DFT results

PET-OMat-S (machine-learned potential) gives ordered AuIn1.5Al0.5 (Cmmm) a formation energy of -0.3 eV per atom. rev-vdW-DF2 gives Pb2Ga2Te5 (P-3m1) (-3% biaxial strain in the (11-20) plane) a volume of 30 Å³ per atom. DFT (PBE) predicts that α-N4Si3 (+1.5% biaxial strain in the (0001) plane) has a strain normal to the (0001) plane of -0.770 %. PET-MAD-S 1.6 (machine-learned potential) predicts that BrIn (Pm-3m) has a shear modulus (Hill average) of 7.87 GPa, a Young's modulus (Hill average) of 21.21 GPa, an elastic constant C11 of 37.28 GPa, an elastic constant C12 of 16.10 GPa, an elastic constant C44 of 6.44 GPa and a Poisson's ratio (Hill average) of 0.347. SevenNet-l3i5+D3(BJ) (machine-learned potential) predicts that LuO3Sc (P3m1) (+0.8% biaxial strain in the (0001) plane) has a volume of 12 Å³ per atom. DFT (PBEsol) gives Ag2O4W (Fd-3m) a volume of 14 Å³ per atom. DFT (PBE) predicts that BaLi2SnSe4 (I-42m) has a density of 4.362 g/cm³, a mean distance to the nearest neighbour of 2.685 Å, a lattice constant a of 7.163 Å, a lattice constant c of 8.693 Å and a mean distance from the Li site to its 2 nearest neighbours of 2.659 Å. Experimentally, BaLi2SnSe4 (I-42m) has a = 7.12, c = 8.45 Å (tetragonal). DFT (PBEsol) predicts that ZnGeNAs (P3m1) has a formation energy of 0.2 eV per atom. DFT (PBE) predicts that Br3Rb4Sb3 (Cm) has a calculated band gap of 0.0 eV. PBE+rVV10L predicts that C2NbV (P4/mmm) has a density of states within about 0.2 eV of the Fermi level of 0.533 states/eV per atom and a mean Fermi velocity of 4.938 10⁵ m/s. DFT (PBE) gives AlCuPt (I4mm) (at 3 GPa) a calculated band gap of 0.0 eV. PBE+D3(BJ) predicts that Se2Si (P2_1/c) has a formation energy of -0.4 eV per atom. When Se2Si (phase not stated) is measured, the formation enthalpy is -177.6 kJ/mol, or -0.6136 eV/atom (single crystal, 298.15 K, fluorine combustion calorimetry). PBE+U predicts that F3FeNa (Cmcm) (spins alternating (001) planes) (remark: doubtful: it includes the strain energy of another functional's geometry) has an energy relative to the ferromagnetic start of 19.34 meV per Fe atom. PET-OMat-S (machine-learned potential) gives TaWMo2P4 (Pmm2) (+0.8% biaxial strain in the (001) plane) an energy relative to the unstrained cell of 2.560 meV/atom and a mean in-plane stress, positive in tension of 3.395 GPa. DFT (PBEsol) predicts that GeSb2Se4 (R-3m) has a lattice constant a of 3.856 Å, a lattice constant c of 38.21 Å, a density of 6.401 g/cm³, a mean distance to the nearest neighbour of 2.750 Å, a shortest distance from Sb to its first shell of neighbours of 2.802 Å and a longest distance from Sb to its first shell of neighbours of 2.802 Å. DFT (PBEsol) predicts that AlP (Pa-3) has a volume of 19 Å³ per atom. PBE0@PBE predicts that WMoO6 (P21) (+3% uniaxial strain along [010]) has a calculated band gap of 3.5 eV. PET-OMat-S (machine-learned potential) predicts that Ni2Al5 (R-3m) (+1.6% biaxial strain in the (0001) plane, other dimensions held) has an energy relative to the unstrained cell of 5.259 meV/atom and a mean in-plane stress, positive in tension of 3.575 GPa. SevenNet-0 (machine-learned potential) predicts that rock-salt TiN (Fm-3m) (-1.2% uniaxial strain along [111]) has a volume of 10 Å³ per atom. When unstrained TiN (Fm-3m) is measured, the volume is 9.49 Å³/atom (diffraction). PET-OMAD-S+D3(BJ) (machine-learned potential) gives ordered MoSe1.5Te0.5 (P3m1) (remark: without LO-TO splitting) a highest zone-center phonon frequency of 349 cm⁻¹. DFT (PBE) predicts that ordered Ta0.5Nb0.5Co3 (P4/mmm) has a volume of 12 Å³ per atom. DFT (PBE) gives AlCo4Fe2Ge (P4/nmm) a volume of 12 Å³ per atom. DFT (PBE) gives CuAu-ordered Ga0.5Al0.5As (P-4m2) (-1.5% biaxial strain in the (001) plane) a volume of 23 Å³ per atom. PBEsol+D3(BJ)-ATM predicts that ordered Ge0.5Si0.5C (P-6m2) (+1% uniaxial strain along [0001]) has a volume of 14 Å³ per atom. WC gives Li2Nb2O7Pb (I4/mmm) (remark: doubtful: it includes the strain energy of another functional's geometry) a formation energy of -2.4 eV per atom. DFT (PBE) gives AlSb (Cmcm) a lowest optical phonon at the zone centre (negative if imaginary) of 66.10 cm⁻¹. DFT (PBE) gives CHfTi (R3m) (-1% biaxial strain in the (0001) plane) a density of states within about 0.2 eV of the Fermi level of 0.606 states/eV per atom, a mean Fermi velocity of 3.114 10⁵ m/s, an energy relative to the unstrained cell of 3.093 meV/atom and a mean in-plane stress, positive in tension of -3.345 GPa. DFT (PBEsol) predicts that ordered Sc0.5In0.5N (C2/m) has a shear modulus (Hill average) of 115.1 GPa, a Young's modulus (Hill average) of 288.4 GPa, a Poisson's ratio (Hill average) of 0.253, a longitudinal speed of sound in a polycrystal of 7.282 km/s and a transverse speed of sound in a polycrystal of 4.186 km/s. revPBE+D3(BJ) predicts that AlB3N4 (Imm2) has a calculated smallest direct gap of 2.785 eV. DFT (PBE) gives ordered Ga0.75Al0.25 (I4/mmm) (at 8 GPa) (remark: without LO-TO splitting) a highest zone-center phonon frequency of 244 cm⁻¹. DFT (PBE) predicts that AlCr4CuTe8 (F-43m) (-2.4% uniaxial strain along [110]) has a density of 6.004 g/cm³, a mean distance to the nearest neighbour of 2.654 Å, a shortest distance from Cu to its first shell of neighbours of 2.615 Å, a longest distance from Cu to its first shell of neighbours of 2.615 Å and a mean transverse strain of 0.789 %. PBE0@PBE predicts that ordered AlP0.5As0.5 (R3m) has a calculated band gap of 2.7 eV.